DFT results

According to r2SCAN, MgRuPtAl (space group F-43m) has a volume of 14.1 Å³ per atom. According to r2SCAN, OsU3Cs2O12 (space group #166) has a volume of 18.2 Å³ per atom. At the r2SCAN+rVV10 level, K2AgTaTe4 (space group Fddd) shows a volume of 35.8 Å³ per atom. At the r2SCAN+rVV10 level, NpCe3K3S8 (space group #166) shows a volume of 29.4 Å³ per atom. Experiment gives ThGe (Fm-3m) a volume of 27.63 Å³/atom (diffraction). At the r2SCAN level, ThGe (space group #225) shows a volume of 28.3 Å³ per atom. According to r2SCAN+rVV10, Ca4SbI5 (space group C2/m) has a volume of 37.8 Å³ per atom. According to r2SCAN, MnFeGa12 (space group Pm) has a volume of 17.1 Å³ per atom. According to r2SCAN, Cr3WB2 (space group #42) has a volume of 10.2 Å³ per atom. According to r2SCAN, GaZn4Au2 (space group #12) has a volume of 16.5 Å³ per atom. According to r2SCAN, Ni2CoSc4 (space group #166) has a volume of 17.4 Å³ per atom. According to r2SCAN+U, Cr3Sb(PO4)4 (space group Pm) has a volume of 11.5 Å³ per atom. According to r2SCAN, PdMn2Ti3 (space group #123) has a volume of 13.8 Å³ per atom.